## Ta3V7Si6 (tantalum vanadium silicide) (space group No. 189)
PET-MAD-S 1.6 (machine-learned potential) results
V/N: 13.8 Å³/atom

## InAl5As6 (indium aluminum arsenide) (space group No. 156)
GFN1-xTB (tight binding) results
V/N: 22.4 Å³/atom

## TiTaGe2Si2 (space group No. 22), -2.25% uniaxial strain along [100]
r²SCAN results
V/N: 14.9 Å³/atom

## BaTaO3 (barium tantalum oxide) (space group No. 221)
r²SCAN+rVV10 results
V/N: 13.6 Å³/atom

## FeCoB (iron cobalt boride) (space group No. 46), -1.5% biaxial strain in the (001) plane
LDA results
V/N: 8.2 Å³/atom

## InGaO3 (indium gallium oxide) (space group No. 148), at 16 GPa
PBEsol results
V/N: 10.4 Å³/atom
observed: InGaO3 (P63/mmc) at ambient pressure: volume 11.42 Å³/atom (diffraction)

## Ga2NAs (space group No. 156)
MACE-MPA-0+D3(BJ) (machine-learned potential) results
V/N: 16.7 Å³/atom

## CuInHfTiO6 (space group No. 146)
PBE results
V/N: 12.1 Å³/atom